DFT results

At the optPBE-vdW level, a neutral N interstitial in VCr2AlB4 (space group Pmmm) (32-atom cell, from the pure elements) (remark: doubtful: it includes the strain energy of another functional's geometry) shows a defect formation enthalpy ΔH_f of 0.43 eV.
At the GGA-PBEsol level, the (010) surface plane of YAgSi (yttrium silver silicide) (space group Pnma) (8.3 Å film) shows a γ_surf of 1.63 J/m2.
According to r2SCAN meta-GGA, a neutral In vacancy (site 1 of 4) in In5Al3N8 (space group Pm) (32-atom cell) has a net spin magnetisation per cell of 3 μB and a maximum atom-resolved spin moment of 0.625 μB.
According to HISS, VIr5 (space group Cmmm) has a calculated band gap of 0.00 eV.
At the PET-OMat-S (machine-learned potential) level, Mg substituting for Ag (Mg_{Ag}) in intermetallic Co3Ag (space group P-6m2) (1 in 9) shows a ΔE_sub of -0.99 eV.
According to HISS, HgZnSSe (space group Cm) has a calculated widest band gap in the vicinity of the Fermi level of 1.100 eV and a calculated HOMO-LUMO gap of 1.100 eV.
At the r2SCAN meta-GGA level, ordered Na0.75Li0.25S (space group C222) shows an electron effective mass m* of 0.65 m_0.
According to GGA-PBEsol, the (110) surface plane of Heusler TaNi2Ga (8.4 Å film) has a γ_surf of 2.17 J/m2.
According to GGA-PBEsol, the (10-11) surface plane of AlB2-type terbium diboride (9.0 Å film) has an E_vac − E_F of 3.18 eV.
According to HSE06 hybrid DFT, In substituting for Ag (In_{Ag}) in intermetallic YPtAg2 (space group I4/mmm) (1 in 18) has a density of states within about 0.4 eV of the Fermi energy of 0.257 states/eV per atom.
At the PET-OMAD-S+D3(BJ) (machine-learned potential) level, Zn2GaPN4 (space group Pmn21) shows a volume per atom of 10.4 Å^3/atom.
At the HSE06 hybrid DFT level, the (010) surface plane of Ni5Si (nickel silicide) (space group Cmmm) (10.2 Å film) shows a density of states within about 0.2 eV of the Fermi energy of 0.335 states/eV per atom and a maximum atom-resolved spin moment of 0.762 μB.
According to r²SCAN+rVV10, stishovite (SiO2) (space group P42/mnm) has a calculated band gap of 6.46 eV. In experiments on SiO2 (P42/mnm), the optical gap is 8.75 eV (single crystal, 290 K, optical absorption threshold).
According to WC, the (311) surface plane of L12 Ni3Ge (5.3 Å film) has a density of states within about 0.2 eV of the Fermi energy of 1.043 states/eV per atom.
According to SevenNet-l3i5 (machine-learned potential), LuGaB2O6 (space group R-3) has a G_Hill of 78.51 GPa, a polycrystalline Young's modulus (Hill) of 203.1 GPa, a single-crystal elastic constant C11 of 332.7 GPa, a single-crystal elastic constant C12 of 130.6 GPa, a single-crystal elastic constant C13 of 99.18 GPa and a single-crystal elastic constant C33 of 205.6 GPa.
According to GGA-PBEsol, Re substituting for Si (Re_{Si}) in Zn2SiO4 (zinc silicate) (space group I-42d) (1 in 4) has a ΔE_sub of 7.74 eV.